DFT results

Compound & Space group & Case & Functional & Remark & Result & observed \\
\hline
NaOH (sodium hydroxide) & Pbcm & - & r2SCAN & - & density 2.34 g/cm³; energy above competing phases -135 meV/atom; cohesive energy 3.52 eV/atom & NaOH (Cmcm): density 2.03 g/cm³, cohesive energy 999.75 kJ/mol, or 3.4539 eV per atom (enthalpy of atomisation at 298 K) \\
Al$_3$CoO$_6$ & R3 & - & r2SCAN & - & shear modulus 163.6 GPa; Young's modulus 405 GPa & - \\
W$_6$VTa$_2$As & P4/nmm & - & r2SCAN & - & magnetic moment 0.00 μB/atom & - \\
CaAl2Si2 & P-3m1 & no spin & r2SCAN & - & bulk modulus 67 GPa & - \\
PtCuF$_6$ & P$\bar{1}$ & - & r2SCAN & the magnetic order is undecided & largest atomic moment 0.77 μB; magnetisation 0.12 T; lead of parallel spins over the best other order 1 meV per magnetic atom & - \\
DyRhSn & P-62m & - & PBE & - & density 10.03 g/cm³; energy above competing phases -97 meV/atom; states at Fermi level 0.67 per eV per atom & - \\
In$_3$TlSe$_4$ & I422 & - & r2SCAN & - & magnetic moment 0.00 μB/atom & - \\
Cs$_5$Cl$_4$ & C2/m & - & PBE & - & formation energy -1.75 eV/atom & - \\
CrMgF$_6$ & R$\bar{3}$ & - & r2SCAN+U & - & bulk modulus 28 GPa & - \\
Rb$_2$TiO$_3$ (rubidium metatitanate) & Cmce & - & r2SCAN & - & magnetic moment 0.00 μB/atom & - \\
TiYGe & P4/nmm & - & r2SCAN & - & volume 21.1 Å³/atom & volume 20.85 Å³/atom (diffraction) \\
CoMn$_2$H$_4$Cl & I4mm & - & r2SCAN+rVV10 & - & volume 12.8 Å³/atom & - \\
NaB$_3$C & Pnma & - & r2SCAN & - & computed band gap 1.34 eV & - \\
RbS & Pbam & - & HSE06 & - & computed least direct gap 2.85 eV & - \\
SbCl$_5$ (antimony pentachloride) & P6$_3$/mmc & - & HSEsol & - & computed band gap 3.28 eV & - \\
PdRhMnSb & F$\bar{4}$3m & - & r2SCAN & - & shear modulus 25 GPa; Young's modulus 72 GPa & - \\
Al$_2$Ir$_2$Ba & I4/mmm & - & r2SCAN & - & formation energy -0.67 eV/atom & - \\
PbFCl-type yttrium oxychloride & - & - & r2SCAN & - & computed band gap 5.60 eV & - \\
ReF3 & Pm-3m & - & r2SCAN+rVV10 & - & magnetic moment 0.50 μB/atom & - \\
Rb$_2$Se (rubidium selenide) & P$\bar{6}$2m & - & r2SCAN+rVV10 & - & density 3.66 g/cm³; energy above competing phases -160 meV/atom; cohesive energy 2.71 eV/atom & Rb2Se (Fm-3m): cohesive energy 2.78 eV per atom (heats of formation); Rb2Se (cubic, Fm-3m): density 3.22 g/cm³ (298 K) \\
Ba3SiO5 & P-43m & - & HSE06 & - & computed least direct gap 4.43 eV; density 5.24 g/cm³; energy above competing phases 66 meV/atom & - \\
perovskite potassium vanadium trifluoride & - & - & G₀W₀@HSE06 & - & least direct gap within one spin by G0W0 from HSE06 5.91 eV; splitting of the conduction edge between the spins by G0W0 from HSE06 0.00 eV; band gap by G0W0 from HSE06 5.75 eV; splitting of the valence edge between the spins by G0W0 from HSE06 0.00 eV & - \\
Hf$_2$PTe$_2$ & P$\bar{3}$m1 & - & r2SCAN+rVV10 & - & volume 25.0 Å³/atom & - \\
CrLi$_3$F$_6$ & R$\bar{3}$ & - & r2SCAN+U & - & density 3.11 g/cm³; energy above competing phases 17 meV/atom & - \\
YTl$_2$NaCl$_6$ & R$\bar{3}$ & - & HSE06 & - & computed band gap 5.16 eV & - \\
Mo$_2$Li$_3$N$_4$ & Pmc2$_1$ & - & r2SCAN & - & volume 9.2 Å³/atom & - \\
Ta3As2Te2 & R-3m & - & r2SCAN+rVV10 & - & computed band gap 0.00 eV & - \\
Tl$_3$OI & P6$_3$/mmc & - & HSE06 & - & computed least direct gap 1.83 eV & - \\
Sn5Sb2Te8 & P-3m1 & - & r2SCAN+rVV10 & - & density 6.42 g/cm³; energy above competing phases 2 meV/atom; cohesive energy 3.09 eV/atom & - \\
CdSeO3 & Pnma & - & r2SCANh & - & computed least direct gap 4.73 eV; density 5.88 g/cm³; energy above competing phases -50 meV/atom & - \\
Pd$_2$TmSb & Fm$\bar{3}$m & compare: mixture & PBE against the same mixture & - & energy in PBE above the mixture of its competing phases 80 meV per atom & - \\
ThMnTe$_3$ & Cmcm & - & r2SCAN & - & volume 30.0 Å³/atom & - \\